DFT results

At the r²SCANh level, monoclinic bismuth(III) oxide (Bi2O3) (C2/m, #12) shows a calculated bandgap of 2.03 eV. In experiments on Bi2O3 (monoclinic alpha (JCPDS 71-2274), P21/c), the band gap is 2.79 eV (powder, UV-vis diffuse reflectance).